Within DFT-r2SCAN, δ′-NbN (P = 4 GPa) is found to have a calculated VBM–CBM gap of 0.00 eV. In experiments on NbN (phase not stated) at ambient pressure, the band gap is 0 eV (a metal, no gap). Within DFT-r2SCAN, SiSn [P-6m2] (+2.25% biaxial strain in the (0001) plane, other dimensions held) (remark: doubtful: the gap is so narrow that the bands may be crossed or inverted) is found to have a calculated VBM–CBM gap of 0.09 eV. cubic CsAu [Pm-3m, no. 221] (+1% biaxial strain parallel to (001)) was studied in RPBE, where its calculated VBM–CBM gap equals 0.99 eV. In experiments on unstrained CsAu (Pm-3m), the optical gap is 2.6 eV (optical absorption). Within DFT-PBEsol, monoclinic TiNbMo2 [P2/m, no. 10] is found to have a calculated VBM–CBM gap of 0.00 eV.